Computed values

triclinic lithium molybdenum sulfide (Li$_7$Mo$_{12}$S$_{16}$) [#1]
functional: r2SCAN
volume: 16.9 Å³ per atom

monoclinic La$_6$Ir$_3$Zn intermetallic [#11], (30$\bar{1}$) surface plane
functional: r2SCAN
surface energy: 0.65 J/m²

monoclinic magnesium niobium nitride (Mg$_2$NbN$_3$) [#15]
functional: HSE06
calculated least direct gap: 3.09 eV
calculated band gap with spin-orbit coupling: 2.38 eV
density: 4.17 g/cm³
energy above competing phases: -131 meV/atom

FeCoSi [P-3m1], (10-10) surface
functional: r2SCAN
surface energy: 2.31 J/m²

cubic ordered ZnSe$_{0.75}$S$_{0.25}$ [#215]
functional: an optimally tuned hybrid (PBE-based)
tuned share of exact exchange at short range: 33.5 %
spread of the Wannier function that it's tuned on: 3.01 Å²

Zn2Si2SbAs3 [C2], (001) surface
functional: r2SCAN
surface energy: 0.67 J/m²

cubic platinum nitride (PtN$_2$) [#205]
functional: r2SCAN, averaged at 300 K, over all directions
mean hole mass: 0.31 mₑ

rhombohedral ordered Hg$_{0.5}$Cd$_{0.5}$Te$_{0.5}$S$_{0.5}$ [#160], H at an interstitial site (H$_{\mathrm{i}}$)
functional: a hydrogen-like model (on r2SCAN+rVV10's band mass)
remark: a hydrogen-like estimate
defect's donor level by HSE06, below the conduction-band bottom: 0.01 eV
defect's deepest level by HSE06, from the nearer band edge: 0.01 eV

monoclinic In$_3$AsTe$_3$ [#8], (010) surface plane
functional: HSE06, as a correction to r2SCAN+rVV10
ionisation energy by HSE06: 5.16 eV
electron affinity by HSE06 at the most stable face: 4.71 eV

ZnGa2SiAs4 [I-42m]
functional: r2SCAN+rVV10, at 300 K with vibrations
volume at 300 K with vibrations by r2SCAN: 22.03 Å³ per atom

rhombohedral actinium tin telluride (Ac$_2$SnTe) [#166], nonmagnetic calculation
functional: r2SCAN+rVV10
density: 7.40 g/cm³
cohesive energy: 4.78 eV/atom
states at Fermi level: 0.119 per eV per atom

Ba16Zr3Ti12ReO48 [R3m]
functional: r2SCAN
bulk modulus: 135 GPa

tetragonal Rb$_2$HgCl$_2$F$_2$ [#139]
functional: r2SCAN
electrons' distance to the next band at their edge: 3.99 eV
holes' least distance to the next band, among the states near their edge: 0.27 eV
hole mass in the lightest direction: 1.96 mₑ
distance from the holes' edge to the other spin's: 0.00 eV
holes' distance to the next band at their edge: 0.27 eV

tetragonal AuIn$_3$ intermetallic [#86]
functional: r2SCAN
density: 9.58 g/cm³
energy above competing phases: 85 meV/atom
cohesive energy: 2.80 eV/atom
states at Fermi level: 0.38 per eV per atom

orthorhombic calcium bismuth oxide (Ca$_3$Bi$_2$O) [#63]
functional: r2SCAN+rVV10
volume: 26.3 Å³ per atom

hexagonal vanadium sulfide (VS) [#194]
functional: r2SCAN
volume: 15.7 Å³ per atom
experimental value: volume = 14.21 Å³/atom (diffraction)

AgCuCdSiSe4 [Pc]
functional: HSE06
calculated band gap: 1.50 eV

orthorhombic potassium copper fluoride (K$_2$CuF$_4$) [#64]
functional: r2SCAN+U+rVV10
volume: 15.1 Å³ per atom
experimental value: volume = 15.85 Å³/atom (diffraction)

monoclinic ordered Ga$_{0.25}$Al$_{0.75}$N [#6], Si dopant on a N site (SiN)
functional: the study of a defect (r2SCAN, along one configuration coordinate)
width of the defect's emission band at half its height, at 300 K: 0.54 eV
defect's Huang-Rhys factor: 7.8

hexagonal molybdenum selenide (Mo$_3$Se$_4$) [#176], (10$\bar{1}$0) surface plane, slab: large
functional: BEEF-vdW, on RPBE's structures
adsorption energy of O by BEEF-vdW: -1.72 eV

orthorhombic samarium rhodium oxide (SmRhO$_3$) [#62]
functional: HSE06
remark: 4f levels left out
calculated least direct gap: 2.40 eV

rhombohedral Bi$_2$GeTe$_4$ [#166]
functional: HSE06
calculated band gap: 1.00 eV
experimental value: band gap = 0.19 eV (trigonal)

rhombohedral Bi$_3$SbTe$_6$ [#166]
functional: r2SCAN+rVV10
volume: 34.5 Å³ per atom

La2Ti2O7 [Cmc21]
functional: r2SCAN
shear modulus: 71 GPa
Young's modulus: 183 GPa